As measured, BaSn2S5 (Pccn) has a = 6.674, b = 10.607, c = 11.394 Å (293 K, diffraction, on the paper's own axes). PBE predicts that orthorhombic BaSn<sub>2</sub>S<sub>5</sub> in Pccn has a length of lattice vector a of 6.746 Å, a cell parameter along the b axis of 10.850 Å and a c of 11.658 Å.